Benchmark for CaMg2Sb2 (P-3m1)

Lattice constant c. In the lab it is 7.561 Å (polycrystal, powder X-ray diffraction) and 7.58 Å (Al2CaSi2 type, X-ray diffraction). Calculations give 7.583 Å with DFT-PBE, 7.577 Å with DFT-r2SCAN and 7.463 Å with DFT-PBEsol.

Volume. Experiment gives 28.51 Å³/atom (diffraction). Calculations give 26.94 Å³/atom with DFT (LDA), 28.87 Å³/atom with DFT-PBE, 27.54 Å³/atom with SevenNet-l3i5+D3(BJ) (machine-learned potential), 28.12 Å³/atom with r2SCAN+D4, 27.32 Å³/atom with PBE+D3(BJ), 27.86 Å³/atom with DFT-PBEsol, 28.51 Å³/atom with PBE+D3, 28.44 Å³/atom with DFT-HSE06, 28.95 Å³/atom with MACE-MPA-0 (machine-learned potential), 28.51 Å³/atom with DFT-r2SCAN, 30.32 Å³/atom with vdW-DF2, 30 Å³/atom with BLYP, 27.54 Å³/atom with MACE-MPA-0+D3(BJ) (machine-learned potential) and 28.88 Å³/atom with PET-OMat-S (machine-learned potential).

Transverse speed of sound. Measurements give 2.716 km/s (polycrystal). Calculations give 2.6 km/s with MACE-MPA-0+D3(BJ) (machine-learned potential), 2.666 km/s with WC, 2.754 km/s with DFT-r2SCAN, 2.603 km/s with DFT-PBE, 2.675 km/s with PBE+D3(BJ), 2.78 km/s with r2SCAN+D4, 2.78 km/s with r2SCAN+rVV10, 2.582 km/s with PET-OMAD-S (machine-learned potential), 2.606 km/s with RPBE, 2.254 km/s with SevenNet-l3i5+D3(BJ) (machine-learned potential), 2.633 km/s with DFT-PBEsol, 2.538 km/s with PET-OMat-S (machine-learned potential) and 2.692 km/s with PBEsol+D3(BJ)-ATM.

Lattice thermal conductivity at 300 K. Measurements give 4.55 W/(m K) (thermal conductivity, polycrystal, 295 K, laser flash). Calculations give 5.043 W/(m K) with DFT-PBEsol, 5.8 W/(m K) with r2SCAN+rVV10, 5.89 W/(m K) with Boltzmann equation in r2SCAN+rVV10, 4.769 W/(m K) with PET-MAD-S 1.6 (machine-learned potential), 4.293 W/(m K) with PET-OMat-S (machine-learned potential), 4.449 W/(m K) with PET-OMAD-S (machine-learned potential), 6.25 W/(m K) with PET-OMAD-S+D3(BJ) (machine-learned potential), 5.29 W/(m K) with Boltzmann equation in r2SCAN and 5.465 W/(m K) with DFT-r2SCAN.

Longitudinal speed of sound. Experiment gives 4.33 km/s (polycrystal). Calculations give 4.393 km/s with RPBE, 4.578 km/s with PBEsol+D3(BJ)-ATM, 4.413 km/s with DFT-PBE, 4.202 km/s with SevenNet-l3i5+D3(BJ) (machine-learned potential), 4.475 km/s with DFT-PBEsol, 4.345 km/s with PET-OMAD-S (machine-learned potential), 4.65 km/s with r2SCAN+rVV10, 4.463 km/s with MACE-MPA-0+D3(BJ) (machine-learned potential), 4.372 km/s with PET-OMat-S (machine-learned potential), 4.623 km/s with DFT-r2SCAN, 4.655 km/s with r2SCAN+D4, 4.496 km/s with WC and 4.543 km/s with PBE+D3(BJ).

Lattice constant a. Measurements give 4.649 Å (polycrystal, powder X-ray diffraction). Calculations give 4.689 Å with DFT-PBE, 4.662 Å with DFT-r2SCAN and 4.642 Å with DFT-PBEsol.

Density. Experiment gives 3.95 g/cm³ (Al2CaSi2 type, direct density measurement). Calculations give 3.87 g/cm³ with DFT-r2SCAN, 3.821 g/cm³ with DFT-PBE, 3.96 g/cm³ with DFT-PBEsol, 3.89 g/cm³ with r2SCANh, 3.92 g/cm³ with r2SCAN+rVV10, 3.91 g/cm³ with rev-vdW-DF2 and 3.88 g/cm³ with DFT-HSE06.